According to LAK, a nanosheet of InSbSeTe2 (under an in-plane biaxial strain of -1%) (remark: doubtful) has an E_vac − E_CBM of 4.7 eV. According to GGA-PBE, FeCoPtNi5 (P4/mmm) (+1.2% uniaxial strain along [110]) has an avg. transverse strain εT of -0.349 %. According to SevenNet-l3i5 (machine-learned potential), Th3Si2 (P4/mbm) (+2% biaxial (100) strain at constant perpendicular cell length) (remark: without LO-TO splitting) has a highest Γ-point phonon frequency of 273 cm^-1. At the GGA-PBEsol level, Mg2Ni3P (R-3m) (+1.5% axial strain along [0001] at fixed cross-section) shows a density of states N(E) averaged over approximately EF ± 0.2 eV of 0.505 states/eV per atom, a strain energy of 2.728 meV/atom and a uniaxial stress (tension positive) of 4.493 GPa. At the GGA-PBEsol level, Pb2ZrSnO6 (I4mm) shows a formation energy per atom of -2.0 eV/atom. According to Stillinger-Weber (force field), CdHgSTe (R3m) (-3% biaxial strain in the (0001) plane) has a volume per atom of 28 Å³/atom. As measured, unstrained SrTiO3 (cubic perovskite, Pm-3m) has a highest zone-centre phonon of 546.1 cm⁻¹ (single crystal, 300 K, FTIR reflectivity). At the GGA-PBEsol level, tetragonal SrTiO3 (biaxially strained by -0.75% in the (001) plane) (remark: without LO-TO splitting) shows a highest Γ-point phonon frequency of 826 cm^-1. According to LDA, KSc3VP4 (P-43m) (biaxially strained by -1.2% in the (001) plane) has a theoretical density of 2.520 g/cm³, a mean nearest-neighbor separation of 2.458 Å, a minimum first-shell coordination distance d_min of Sc of 2.553 Å, a distance from scandium to the furthest atom in its first coordination sphere of 2.555 Å and a strain perpendicular to the (001) plane of 1.480 %. According to GGA-PBE, ordered NiAs0.5Sb0.5 (P-6m2) (8 GPa) has a (V − V0)/V0 of -5.609 %. At the GGA-PBEsol level, Li2CaSiO4 (I-42m) (5 GPa) shows a (V − V0)/V0 of -4.665 %. According to PBE+D3(BJ), InGaSSe (P-6m2) (under uniaxial strain of -2% in the [0001] direction) has a computed minimum direct energy gap of 0.495 eV. According to GGA-PBEsol, Ru3HgC (Pm-3m) has a density of states N(E) averaged over approximately EF ± 0.2 eV of 1.357 states/eV per atom. According to PET-MAD-S 1.6 (machine-learned potential), ScGaAl2N4 (P3m1) (remark: without LO-TO splitting) has a highest Γ-point phonon frequency of 804 cm^-1. According to PET-OMat-S (machine-learned potential), ZrTa (Cmmm) has a Hill shear modulus of 14.21 GPa, an isotropic Young's modulus in the Voigt–Reuss–Hill (VRH) scheme of 41.01 GPa, a total-energy difference E − E_P-3m1 of -76.50 meV/atom, a Voigt-Reuss-Hill Poisson ratio ν_VRH of 0.444, a longitudinal wave speed cL in a polycrystal of 3.538 km s⁻¹ and a polycrystalline transverse sound velocity of 1.128 km s⁻¹. At the rigid-ion Morse (force field) level, ordered Mg0.5Zn0.5O (P3m1) shows a total-energy difference E − E_P4mm of 94.37 meV/atom. At the GW (G₀W₀@PBE) level, In3GaSe3S (P3m1) shows a computed minimum direct energy gap of 1.021 eV. According to GGA-PBEsol, Ag3PbP7 (P21/m) (remark: doubtful: the gap is so narrow that the bands may be inverted) has a harmonic mean of the directional hole effective masses of 0.504 mₑ. According to PET-OMat-S (machine-learned potential), SrLi2Ga (R-3m) (remark: without LO-TO splitting) has a highest Γ-point phonon frequency of 342 cm^-1. According to GGA-PBEsol, Ti2NbN3 (Immm) has a density of states N(E) averaged over approximately EF ± 0.2 eV of 0.422 states/eV per atom. According to PET-OMat-S (machine-learned potential), ZrGeN2 (R-3m) has a formation energy per atom of -0.6 eV/atom. At the GGA-PBE level, La2Ag4TlCd (P4/mmm) shows a density of states N(E) averaged over approximately EF ± 0.2 eV of 0.717 states/eV per atom. When Li2W2O7 (P-1) is measured, the band gap is 4.03 eV (powder, UV-Vis diffuse reflectance). At the GLLB-SC level, Li2W2O7 (P-1) shows a computed electronic band gap of 5.7 eV. According to GGA-PBEsol, MnPb (P2_13) has a volume per atom of 20 Å³/atom. At the SevenNet-0+D3(BJ) (machine-learned potential) level, ordered Sb2S1.5Te1.5 (C2/m) (under uniaxial strain of -1.2% in the [001] direction) shows a volume per atom of 28 Å³/atom. According to HSEsol, In4AlAs3Sb2 (Cm) (cell parameters taken from In4AlP3Sb2) has a computed electronic band gap of 0.6 eV. According to optB88-vdW, Ti3TaSi4 (Pmmm) (-3.6% uniaxial strain along [001], other dimensions held) has a computed electronic band gap of 0.0 eV. At the PBE+D3(BJ) level, a nanosheet of Sb2Te3 (under an in-plane biaxial strain of +1%) shows an E_vac − E_CBM of 4.3 eV. According to r²SCAN, Ga3AsP2O12 (C2) (+1.6% biaxial (100) strain at constant perpendicular cell length) has a strain energy of 2.129 meV/atom and a mean biaxial stress (tension positive) of 1.570 GPa. At the r²SCAN level, ordered In0.25Ga0.75As (Amm2) shows a lowest zone-centre optic mode frequency (negative when imaginary) of 49.05 cm^-1. According to GGA-PBEsol, YSc2Ga3N6 (Cm) (on the lattice of YSc2In3N6) has a mean nearest-neighbor separation of 2.069 Å and a mean distance d_avg of the 6 nearest atoms from the Ga site of 2.311 Å. When ZnCO3 (R-3c) is measured, the static permittivity is 9.5 (smithsonite). At the GGA-PBE level, smithsonite (ZnCO3) (R-3c) shows a static dielectric constant κ of 11. According to GGA-PBEsol, Ta5W5N12 (P321) (+4.5% shear strain between [11-20] and [1-100]) has a density of states N(E) averaged over approximately EF ± 0.4 eV of 0.324 states/eV per atom, a strain energy of 7.032 meV/atom and a tangential stress of 5.761 GPa.